Simulation summary

Al2O8PTa in P222_1 by r²SCAN+rVV10 -> average volume per atom 16 Å³/atom
FLi in R3m by r2SCAN meta-GGA -> average volume per atom 9 Å³/atom; vs experimental value: FLi (Fm-3m): volume = 8.17 Å³/atom (diffraction)
LuRh3B2 in P6/mmm by DFT (PBEsol) -> average volume per atom 13 Å³/atom
BaH3Pt in I4/mcm by DFT (PBEsol) -> average volume per atom 13 Å³/atom
BF4In in F-43m by r²SCAN+rVV10 -> average volume per atom 16 Å³/atom; vs experimental value: BF4In (Pnma): volume = 16.09 Å³/atom (diffraction)
B2BaO6Zr in Pmn2_1 by r2SCAN meta-GGA -> average volume per atom 14 Å³/atom; vs experimental value: B2BaO6Zr (R3c): volume = 13.07 Å³/atom (diffraction)
Rb2CuTaSe4 in Fddd by r²SCAN+rVV10 -> average volume per atom 30 Å³/atom; vs experimental value: volume = 31.01 Å³/atom (diffraction)
B6Np in Pm-3m by r2SCAN meta-GGA -> average volume per atom 10 Å³/atom
KTl4 in I4/mmm by r2SCAN meta-GGA -> average volume per atom 35 Å³/atom
α-Bi2O3 in P21/c by r2SCAN meta-GGA -> average volume per atom 17 Å³/atom; vs experimental value: volume = 16.51 Å³/atom (diffraction)
B6As in R-3m by r2SCAN meta-GGA -> average volume per atom 9 Å³/atom
CuScTe2 in Fd-3m by HSE06 hybrid DFT -> average volume per atom 28 Å³/atom
Au2YZn in Fm-3m by r2SCAN meta-GGA -> average volume per atom 19 Å³/atom
PaPt2Th in P2_1/c by DFT (PBEsol) -> average volume per atom 23 Å³/atom
FHLi2 in Pmc2_1 by r2SCAN meta-GGA -> average volume per atom 10 Å³/atom
STa in P-6m2 by r2SCAN meta-GGA -> average volume per atom 15 Å³/atom
2H-MoSe2 in P63/mmc by rev-vdW-DF2 -> average volume per atom 21 Å³/atom
F5SbTl2 in I4mm by vdW-DF-cx -> average volume per atom 20 Å³/atom
Ag2Cd5In4Se12 in P2_1 by r²SCAN+rVV10 -> average volume per atom 28 Å³/atom
Ba2O in Ibam by HSE06 hybrid DFT -> average volume per atom 50 Å³/atom
Hf4N5Ti in R-3m by r²SCAN+rVV10 -> average volume per atom 11 Å³/atom
AsSr in R-3m by r²SCAN+rVV10 -> average volume per atom 31 Å³/atom
O6PVZn2 in R3 by r²SCAN+U -> average volume per atom 9 Å³/atom
Ce4N4Te3 in Amm2 by r2SCAN meta-GGA -> average volume per atom 22 Å³/atom